DFT results

* Tl2Na2TiTe4 (space group C222, orthorhombic): hybrid DFT (HSE06) calculated bandgap energy 1.95 eV
* zinc-blende CdS (space group F-43m, cubic): PBEsol on HSE06 bands + spin-orbit coupling directionally averaged electron mobility at room temperature 416.6 cm2/V·s, electron mobility μ_e in the loading direction at room temperature 416.6 cm2/V·s, electron mobility μ_e at room temperature averaged over directions normal to the stress axis 416.6 cm2/V·s, hole mobility μ_h at room temperature (averaged over directions) 29.26 cm2/V·s, μ_p (∥ stress, 300 K) 29.26 cm2/V·s, average μ_h normal to the stress axis at room temperature 29.26 cm2/V·s; vs measured: electron mobility = 20 cm²/(V s) (sphalerite); CdS (P63mc): hole mobility = 50 cm²/(V s) (300 K, pure)
* V2WB6 (space group R-3m, rhombohedral): AM05 ΔE_f -0.61 eV atom⁻¹
* Cs2SF4Cl2 (space group I4/m): DFT (PBEsol) frequency of the lowest Γ-point optical mode (negative values denote imaginary frequencies) 11.61 cm^-1, relative permittivity ε_r (electronic contribution, averaged over directions) 2.527, directionally averaged long-wavelength refractive index 1.589, n_e − n_o 0.192
* Li3NbS3Te (space group R3m, rhombohedral), -1% biaxial strain parallel to (0001): DFT (PBEsol) (remark: without LO-TO splitting) highest Γ-point phonon frequency 476 cm^-1
* Sc5Co4Ni (space group P4/mmm): SevenNet-l3i5 (machine-learned potential) frequency of the lowest Γ-point optical mode (negative values denote imaginary frequencies) 46.29 cm^-1
* NaAlSnSe4 (space group I-4): DFT (PBEsol) static dielectric constant κ 9.0
* delta-AuSn (space group P63/mmc), +2.4% biaxial strain in the (0001) plane: hybrid DFT (HSE06) (remark: doubtful) E_strain 10.77 meV per atom
* wurtzite BP (space group P63mc), -0.8% uniaxial strain along [11-20]: GFN1-xTB (tight binding) volume per atom 11.9 Å³/atom; vs measured: unstrained BP (F-43m): volume = 11.68 Å³/atom (diffraction)
* ordered Ba0.25Sr0.75O (space group Pm-3m, cubic), at p = 4 GPa: hybrid DFT (HSE06) calculated direct gap E_g,dir 3.756 eV
* ZnRh2Pt (space group I4/mmm, tetragonal): hybrid DFT (HSE06) mean magnitude of the group velocity on the Fermi surface 3.017 10⁵ m/s
* Hf2PdAu (space group Fm-3m, cubic): HSE12s calculated bandgap energy 0.00 eV
* PbCdSn2Se4 (space group C2/m): PET-OMat-S (machine-learned potential) volume per atom 27.5 Å³/atom
* MgScAu2 (space group Fm-3m, cubic): PET-MAD-S 1.6 (machine-learned potential) volume per atom 18.6 Å³/atom
* TaMo2 (space group P4/mmm, tetragonal): HISS DOS near E_F (about ±0.2 eV) 0.393 states/eV per atom
* ordered Ge0.375Si0.625 (space group R3m, rhombohedral), +1.6% [0001] uniaxial strain: DFT (LDA) E_strain 2.833 meV per atom, longitudinal stress in uniaxial tension (+) or compression (−) 2.779 GPa
* NiCu (space group P-6m2, hexagonal), keeping the PdCu lattice: HSE03 DOS near E_F (about ±0.2 eV) 0.462 states/eV per atom, spin polarisation in the vicinity of the Fermi level -47.22 %, largest atomic spin magnetic moment 0.793 Bohr magnetons
* Mg2Zn3S4Te (space group R3m, rhombohedral), +1.5% biaxial strain parallel to (0001): r²SCAN+rVV10+SOC volume per atom 22.8 Å³/atom
* Ca4GaSb (space group P4/mmm, tetragonal): DFT (PBEsol) elastic constant C33 67.89 GPa, elastic constant C44 16.65 GPa, Poisson's ratio from the Hill-averaged bulk and shear moduli 0.252, longitudinal sound velocity v_l (polycrystalline) 4.414 km s⁻¹, polycrystalline transverse sound velocity 2.544 km s⁻¹, elastic-constant Debye temperature T_D 263.2 K
* Ba2Zn2SiGe (space group P-6m2): hybrid DFT (HSE06) calculated bandgap energy 0.00 eV
* BeZn2CdSe4 (space group P-42m): evGW@r²SCAN calculated bandgap energy 3.04 eV
* FeCoNi2 (space group P4/mmm, tetragonal), +2% biaxial strain parallel to (001): OFR2 volume per atom 10.8 Å³/atom
* trirutile-type MgBi2O6: PBE0-1/3 calculated direct gap E_g,dir 2.397 eV; vs measured: band gap = 1.8 eV (approximate, n-type conducting)
* GaBr2I (space group P-1, triclinic), at p = 4 GPa: PET-MAD-S 1.6+D3(BJ) (machine-learned potential) frequency of the lowest Γ-point optical mode (negative values denote imaginary frequencies) 44.63 cm^-1
* Ga3AlP2Sb2 (space group P3m1), +2% uniaxial strain along [11-20]: PET-OMat-S (machine-learned potential) frequency of the lowest Γ-point optical mode (negative values denote imaginary frequencies) 39.10 cm^-1
* Pb2ZnSn2S5 (space group R-3m, rhombohedral): DFT (LDA) (remark: doubtful: it includes the strain energy of another functional's geometry) ΔE_f -0.50 eV atom⁻¹
* NbIrPb (space group F-43m): hybrid DFT (HSE06) (remark: without LO-TO splitting) highest Γ-point phonon frequency 184 cm^-1
* WMoGe2Si2 (space group Cm, monoclinic): PBEsol+DMFT largest screened d-shell local moment in the paramagnetic phase 0.064 Bohr magnetons, largest instantaneous d-shell moment m_inst 1.685 Bohr magnetons, mass enhancement m*/m 1.030
* ordered Hf0.5Zr0.5S2 (space group P2/m, monoclinic), -2.4% biaxial strain parallel to (001): r²SCANh calculated bandgap energy 1.47 eV
* Sc2AuGa3 (space group P3m1, trigonal): HISS volume per atom 18.2 Å³/atom
* ordered Sn0.5Ge0.5 (space group P-6m2, hexagonal), -3% [0001] uniaxial strain: DFT (PBEsol) DOS near E_F (about ±0.2 eV) 0.060 states/eV per atom, E_strain 9.705 meV per atom, longitudinal stress in uniaxial tension (+) or compression (−) -3.539 GPa
* CoPd3 (space group P4/mmm), -2% biaxial strain in the (001) plane: DFT (PBEsol) net magnetic moment μ 0.68 μB/atom; vs measured: unstrained CoPd3 (alloy, Fm-3m): saturation moment per atom = 0.85 μB (magnetic induction)